{"formula": "cubic strontium stannate", "xc": "AM05", "V/N [Å^3/atom]": 13.5, "observed": "SrSnO3 (Pnma): volume 13.13 Å³/atom (diffraction)"}
{"formula": "Zr3Pd4Sb4", "sg": "I-42m", "xc": "PET-MAD-S 1.6 (machine-learned potential)", "elastic stiffness coefficient c44 [GPa]": 44.38, "Poisson's ratio (Hill)": 0.333, "polycrystalline longitudinal elastic wave velocity vl [km s⁻¹]": 4.423, "aggregate shear-wave velocity VS [km s⁻¹]": 2.214, "Debye temperature derived from elastic moduli [K]": 259.9}
{"formula": "Ni2Ti3Cu3Al2", "sg": "Pm", "xc": "EAM (force field)", "GH [GPa]": 33.70, "Young's modulus (Voigt–Reuss–Hill average) [GPa]": 89.60, "Poisson's ratio (Hill)": 0.330, "polycrystalline longitudinal elastic wave velocity vl [km s⁻¹]": 4.762, "aggregate shear-wave velocity VS [km s⁻¹]": 2.401, "Debye temperature derived from elastic moduli [K]": 329.7}
{"formula": "Ru4CoAu4", "sg": "I4/mmm", "xc": "HSE06", "DOS within ~0.2 eV of EF [states/eV per atom]": 0.484, "spin polarisation in the vicinity of the Fermi level [%]": 11.32, "largest local spin magnetic moment μ_spin [Bohr magnetons]": 2.538}
{"formula": "vanadium(III) bromide", "sg": "C2/m", "xc": "HSE06+D3(BJ)", "largest local spin magnetic moment μ_spin [Bohr magnetons]": 1.919}
{"formula": "HfSc2PdCu2Zn3", "sg": "Amm2", "case": "(001) biaxial strain, ε = -1.5%", "xc": "PET-OMat-S (machine-learned potential)", "V/N [Å^3/atom]": 16.3}
{"formula": "MgCdZnSe3", "sg": "P63mc", "case": "P = 6 GPa", "xc": "TASK", "reciprocal of the direction-averaged inverse hole effective mass [m₀]": 0.585, "median optical transition energy [eV]": 7.711}
{"formula": "CaAg2GeS4", "sg": "I-42m", "case": "uniaxial strain ε = -0.5% along [001]", "xc": "r2SCAN", "E_strain [meV per atom]": 0.116, "longitudinal stress in uniaxial tension (+) or compression (−) [GPa]": -0.276}
{"formula": "AgC2N3", "sg": "Pnma", "case": "+3% biaxial strain in the (001) plane", "xc": "r2SCAN", "unit cell dimension a [Å]": 16.53, "b [Å]": 3.612, "unit-cell edge length c [Å]": 6.002, "ρ_calc [g/cm3]": 3.224, "average distance from each atom to its closest neighbor [Å]": 1.341, "distance from silver to the closest atom in its first coordination shell [Å]": 2.077, "observed": "AgC2N3 (Pnma): a = 16.133, b = 3.612, c = 5.983 Å (diffraction, on the paper's own axes)"}
{"formula": "Ga5AlP2Sb4", "sg": "C2", "case": "(001) biaxial strain, ε = -1.6%", "xc": "r2SCAN", "longest P–X distance (X = first-shell neighbor) [Å]": 2.396, "perpendicular strain ε⊥ along the (001) normal [%]": 1.347}
{"formula": "Cd2GeSe4", "sg": "I-42m", "xc": "HSE06", "average electron effective mass [m₀]": 0.19}
{"formula": "Nb5B6", "sg": "Cmmm", "case": "(001) biaxial strain, ε = -1%", "xc": "r2SCAN", "unit cell dimension a [Å]": 3.123, "b [Å]": 22.56, "unit-cell edge length c [Å]": 3.326, "ρ_calc [g/cm3]": 7.503, "average distance from each atom to its closest neighbor [Å]": 2.087, "distance from niobium to the closest atom in its first coordination shell [Å]": 2.365}